Computed values

CdSiN2 (No. 122), at a pressure of 8 GPa by PET-OMAD-S+D3(BJ) (machine-learned potential) (remark: without LO-TO splitting) => highest-frequency Γ mode without LO–TO splitting 943 cm-1
Na2ZnHfSeS3 (No. 8) by GGA-PBEsol => CBM effective mass 0.65 mₑ
CuIn2AsSe2 (I-4m2) by PET-OMat-S+D3(BJ) (machine-learned potential) => cell volume per atom 25.7 Å3/atom
intermetallic CoNiCu4 (No. 123) by optPBE-vdW => DOS near EF (about ±0.4 eV) 0.871 states/eV per atom, DOS spin polarization near EF -31.81 %, largest single-site spin moment (m_max) 1.623 Bohr magnetons
intermetallic Ti3NbAl4 (No. 6) by r²SCAN (remark: without LO-TO splitting) => highest-frequency Γ mode without LO–TO splitting 370 cm-1
intermetallic SrMgInAl2 (No. 44) by TPSS => theoretical band-gap energy 0.00 eV
TaNO (No. 12) by HSE => theoretical band-gap energy 3.42 eV [lab value: band gap 2.03 eV (powder, optical)]
Ni3Sn (P63/mmc) by LDA => DOS near EF (about ±0.2 eV) 0.574 states/eV per atom, energy relative to the Pm-3m phase -9.83 meV per atom
Li2RaSiSe4 (No. 121) by GGA-PBEsol => second-order elastic constant C13 24.90 GPa, second-order elastic constant C33 48.34 GPa, second-order elastic constant C44 16.02 GPa, Poisson's ratio (Hill) 0.294, polycrystalline longitudinal elastic wave velocity vl 3.558 km/s, transverse sound velocity vt of the polycrystalline aggregate 1.922 km/s
intermetallic Ta2Nb7 (No. 12) by SG4 => cell volume per atom 17.6 Å3/atom
AuLaO2 (R-3m) by optPBE-vdW => cell volume per atom 19.8 Å3/atom
YTeI (No. 59) by r2SCAN+D3(BJ) => theoretical band-gap energy 1.71 eV
intermetallic BaZn2Al (No. 166) by r²SCAN => ρλ figure of merit for basal-plane transport 11.44 10⁻¹⁶ Ω m², ρ0 × λ (∥ c) 24.70 10⁻¹⁶ Ω m²
scandium indium gallium oxide (Sc2InGaO6) (No. 164), uniaxial [0001] strain of -3% by mBJ => theoretical Eg (direct) 4.189 eV
intermetallic Ca3MgCu2 (No. 123) by BEEF-vdW => K0 29 GPa
intermetallic LaAl (No. 139) by GGA-PBEsol => cell volume per atom 25.9 Å3/atom
barium calcium selenide (BaCaSe2) (No. 166) by r²SCAN => second-order elastic constant C33 75.98 GPa, second-order elastic constant C44 34.47 GPa, Poisson's ratio (Hill) 0.246, polycrystalline longitudinal elastic wave velocity vl 4.250 km/s, transverse sound velocity vt of the polycrystalline aggregate 2.466 km/s, Debye temperature ΘD from the average sound velocity 258.7 K
Cu2Sb (Fm-3m) by r²SCAN => DOS near EF (about ±0.2 eV) 0.360 states/eV per atom, mean magnitude of the group velocity on the Fermi surface 9.389 10⁵ m/s
intermetallic LaAu2Pt3 (No. 65) by LDA => DOS near EF (about ±0.2 eV) 0.544 states/eV per atom
InGaAsSb (P-4m2) by GGA-PBEsol => cell volume per atom 28.4 Å3/atom
Ga5Al2P3Sb4 (No. 160), at a pressure of 1.5 GPa by GGA-PBEsol => wavenumber of the lowest-lying optical phonon at the Brillouin zone centre (negative if imaginary) 28.55 cm-1
RhIrCu6 (P4/mmm) by r²SCAN => 300 K lattice-scattering resistivity in the basal plane 11.90 μΩ·cm, phonon contribution to the c-axis resistivity at 300 K 12.34 μΩ·cm, electron-phonon coupling constant λ 0.243, mean free path le of conduction electrons at 300 K 8.344 nm
InGa2SbAs2 (No. 8) by LMBJ => harmonic mean of the directional hole effective masses 0.121 mₑ
BaAg2HfSe3S (No. 1) by r²SCAN => wavenumber of the lowest-lying optical phonon at the Brillouin zone centre (negative if imaginary) 22.44 cm-1, one-third of the trace of the high-frequency dielectric tensor 6.327, zero-frequency electronic refractive index (directional average) 2.515
intermetallic CdLaPt2Al2 (No. 164) by SevenNet-l3i5 (machine-learned potential) => K0 100 GPa
lithium gold hydride (LiAuH2) (No. 166), uniaxial [11-20] strain of -3% by PBEsol+D3 => cell volume per atom 9.3 Å3/atom
thallium(III) oxychloride (No. 59) by M06-2X => theoretical Eg (direct) 5.082 eV
La2PSe (No. 123), in the unit cell of La2AsSe by HSE => theoretical band-gap energy 0.00 eV
Ni5Cu (P4/mmm) by PET-OMat-S (machine-learned potential) => ΔHf 0.01 eV per atom
SiNbC2 (I41/amd) by HSE (remark: doubtful: it includes the strain energy of another functional's geometry) => ΔHf 0.22 eV per atom
intermetallic WCuAl (No. 74) by r²SCAN => ΔHf -0.12 eV per atom
CsAuMgTe2 (Cmme) by r²SCAN (remark: doubtful) => harmonic mean of the directional hole effective masses 0.684 mₑ